Calculated properties

| Crystal | Symmetry | Functional | Remark | Result | experimental value |
|---|---|---|---|---|---|
| Cs₂Se₃ | Cmc2₁ | HSE06 | - | electronic permittivity 4.34; refractive index 2.08; birefringence 0.400; reflectance below the gap 0.124; electronic polarisability 23.3 Å³ per formula unit | - |
| BaTiO₃ | C222₁ | r2SCAN | has imaginary modes | electronic permittivity 5.17; refractive index 2.27; birefringence 0.119; reflectance below the gap 0.151; electronic polarisability 9.25 Å³ per formula unit; highest polar longitudinal frequency 780 cm-1 | BaTiO3 (P4mm): size of the birefringence = 0.064 (single crystal, at 600 nm); BaTiO3 (perovskite): refractive index = 2.4 (optical); BaTiO3 (tetragonal perovskite, P4mm): electronic permittivity = 5.3 (single crystal, ellipsometry) |